Computed values

Co2C [Pnnm] / PBEsol / volume 8.8 Å³ per atom [measured: volume 9.38 Å³/atom (diffraction)]
Zn3Ga5 [R-3m], Ag_Zn center, 1 in 12 / PBEsol / substitution energy -0.15 eV
Ti2Nb2CN3 [C2/m], (010) surface plane, 4.6 Å film / HSEsol (remark: doubtful: it includes the strain energy of another functional's geometry) / surface energy 3.26 J/m²
AlB2-type ZrB2, Ru_Zr center, 1 in 8 / LDA / density of states within about 0.4 eV of the Fermi level 0.240 states/eV per atom
Ca2MgCu2 [P-3m1], Al_Mg center, 1 in 6 / PBEsol / substitution energy -0.70 eV
MoVSe4 [Pmma] / LDA / density of states within about 0.4 eV of the Fermi level 0.639 states/eV per atom / largest spin moment on one atom 0.000 μB
Au7Zn [Fm-3m], Hg_Zn center, 1 in 4 / LDA / density of states within about 0.4 eV of the Fermi level 0.317 states/eV per atom
Rb2Cu2ZrS4 [C2/m], (010) surface, 3.8 Å film / LDA / computed band gap 1.91 eV
RuZn2Si, (10-10) film, about 10 Å thick (on the ordered crystal's own axes) / LDA / computed band gap 0.00 eV
KNa2YCl6 [R3], V_Na^0 center (site 1 of 2), 30-atom cell / PBEsol / net spin moment of the cell 1 μB / largest spin moment on one atom 0.202 μB
scheelite-type BaMoO4 [I41/a], Pb substituting for Mo, 1 in 4 / evGW@r2SCAN (remark: doubtful) / computed widest gap near the Fermi level 3.841 eV [measured: undoped BaMoO4 (scheelite, I41/a): optical gap 4.5 eV (powder, ball-milled 5 h at 500 rpm, crystallite size 24 nm, UV-Vis absorption)]
SrInP [Pnma], (100) surface plane, 3.7 Å film / HSE06 / computed band gap 0.73 eV
CaPtGe [P21/c], (001) surface, 7.0 Å film / HISS / work function 3.82 eV
Ta2CrB2 [P4/mbm], C_B center, 1 in 12 / HSE06 / substitution energy 1.19 eV
IrCoGe2 [Fm-3m], (110) surface plane, 4.2 Å film / PBEsol / work function 5.04 eV
Cd4Se3Te [P-4m2], V_Te^0 center, 32-atom cell, from the pure elements / PBEsol / formation energy 2.51 eV
RuZn4 [I4/m], (110) surface plane, 13.2 Å film / HISS / computed band gap 0.00 eV
Ba4SO3 [P-43m] / BEEF-vdW / mean electron effective mass 0.42 electron masses
TaPt2 [Immm], (010) surface plane, 9.8 Å film / HSE06 (remark: doubtful: it includes the strain energy of another functional's geometry) / surface energy 3.15 J/m²
Ba2SrV2O8 [R-3m], Sr_Ba^0 center, 26-atom cell / RS-DDH / computed widest gap near the Fermi level 6.133 eV / computed gap between filled and empty levels 6.133 eV
BaCa2Mg [P4mm] / PBEsol / density of states within about 0.2 eV of the Fermi level 1.111 states/eV per atom / mean Fermi velocity 2.457 10⁵ m/s
CrAsTe [P2_13], Te_As^0 center, 24-atom cell, from the pure elements / HSE06 (remark: doubtful: it includes the strain energy of another functional's geometry) / formation energy 0.40 eV
InAl3As4 [P3m1], (11-20) surface plane, 8.2 Å film / HLE16 / ionization potential 6.59 eV
In4P3Sb [P1], Se_Sb center (site 1 of 2), 1 in 4 / HSE06 / computed widest gap near the Fermi level 0.387 eV / computed gap between filled and empty levels 0.000 eV